compound; symmetry; experiment; method; volume [Å³/atom]
Sr2CrTaO6; No. 87; -; r2SCAN+U; 12.3
Rb3Mg2PuBr9; No. 164; -; r2SCAN+rVV10; 32.9
Cu3As (copper(I) arsenide); No. 164; Cu3As (P-3c1): volume 13.48 Å³/atom (diffraction); DFT (r2SCAN); 13.8
BaPu2F8; No. 2; -; r2SCAN+U; 14.7
Pa2Ru6P; No. 225; -; DFT (r2SCAN); 16.2
NaLiPaBr6; P-31c; -; r2SCAN+rVV10; 30.4
VFeCoZn; No. 216; -; DFT (r2SCAN); 11.9
TaV6Mo5; Cmmm; -; DFT (r2SCAN); 14.5
Na2UPuS4; No. 10; -; DFT (r2SCAN); 23.9
CaYb(CN2)I2; No. 8; -; r2SCAN+rVV10; 25.1
Mg6Cu6Zn; P6/mmm; -; DFT (r2SCAN); 15.7
Ag3ZrCl8; C222; -; r2SCAN+rVV10; 24.9